## cinnabar (HgS) [P3_221]
r²SCAN+D3(BJ) results
cell volume per atom: 24.1 Å³ per atom
experiment: volume = 23.55 Å³/atom (diffraction)

## AgFeO2 [I-42d]
hybrid DFT (HSE06) results
remark: without LO-TO splitting
highest optical phonon frequency at Γ: 723 cm-1
experiment: AgFeO2 (3R delafossite, R-3m): highest zone-centre phonon = 645 cm⁻¹ (single crystal, 300 K, Raman spectroscopy)

## RbNaLi2Te2 [P4mm]
hybrid DFT (HSE06) results
computed bandgap energy: 2.64 eV

## ScY2AlN4 [R-3m]
OFR2 results
effective mass of electrons: 0.27 mₑ